{"compound": "Ge2 N8 Si3 Sn1", "space_group": "C2", "method": "DFT-LDA", "calculated minimum vertical band gap [eV]": 2.536}
{"compound": "C5 Ge3", "space_group": "P-43m", "method": "GW (G0W0 from PBEsol)", "calculated minimum vertical band gap [eV]": 2.280}
{"compound": "BaPbHf2O6", "space_group": "P4/mmm", "system": "+1.8% shear strain between [100] and [001]", "method": "GGA-PBEsol", "calculated minimum vertical band gap [eV]": 3.508}
{"compound": "Pb2HfTiO6", "space_group": "P4/mmm", "system": "started as P4/mmm", "method": "r2SCAN meta-GGA", "calculated minimum vertical band gap [eV]": 2.020}
{"compound": "orthorhombic perovskite KNbO3", "system": "started as Pm", "method": "B3PW91", "calculated minimum vertical band gap [eV]": 4.653}
{"compound": "monoclinic NaOH", "space_group": "P21/m", "system": "+0.75% biaxial strain in the (010) plane", "method": "GW (G0W0 from PBE)", "calculated minimum vertical band gap [eV]": 5.858}
{"compound": "C2 Si1 Ti1", "space_group": "P3m1", "system": "+1% uniaxial strain along [0001], other dimensions held", "method": "GGA-PBEsol", "calculated minimum vertical band gap [eV]": 1.045}
{"compound": "Al4 S2 Se1 Te1", "space_group": "P3m1", "system": "+1% biaxial strain in the (0001) plane", "method": "GW (G0W0 from PBE)", "calculated minimum vertical band gap [eV]": 2.333}
{"compound": "Mg1 O3 Si1", "space_group": "R32", "method": "GW (G0W0 from PBEsol)", "calculated minimum vertical band gap [eV]": 7.728, "experimental value": "Mg1 O3 Si1 (enstatite, Pbca): band gap 8.8 eV (300 K, normal-incidence specular reflectance)"}
{"compound": "rosiaite-type CaSb2O6", "system": "+1.5% uniaxial strain along [1-100]", "method": "WC", "calculated minimum vertical band gap [eV]": 3.066}
{"compound": "F6 In1 Na3", "space_group": "Fm-3m", "system": "at 20 GPa", "method": "DFT-LDA", "calculated minimum vertical band gap [eV]": 5.440}
{"compound": "Ba1 Ca1 O6 Ti2", "space_group": "Fm-3m", "system": "on the lattice of BaSrTi2O6", "method": "DFT-LDA", "calculated minimum vertical band gap [eV]": 1.746}
{"compound": "Cd5 S5 Se1 Zn1", "space_group": "P2", "system": "-1.5% uniaxial strain along [001]", "method": "HSE06@PBE", "calculated minimum vertical band gap [eV]": 1.971}
{"compound": "Cd2 Mg2 Se1 Te3", "space_group": "Fmm2", "system": "+2.4% biaxial strain in the (001) plane", "method": "GLLB-SC", "calculated minimum vertical band gap [eV]": 2.499}
{"compound": "Al1 O3 Y1", "space_group": "Imma", "system": "+0.75% uniaxial strain along [001]", "method": "LAK", "calculated minimum vertical band gap [eV]": 5.081}
{"compound": "O3 Sr1 Ti1", "space_group": "P63/mmc", "system": "+3.6% biaxial strain in the (0001) plane", "method": "GGA-PBE", "calculated minimum vertical band gap [eV]": 1.588, "experimental value": "unstrained O3 Sr1 Ti1 (Pm-3m): smallest direct gap 3.85 eV (spectroscopic ellipsometry at room temperature)"}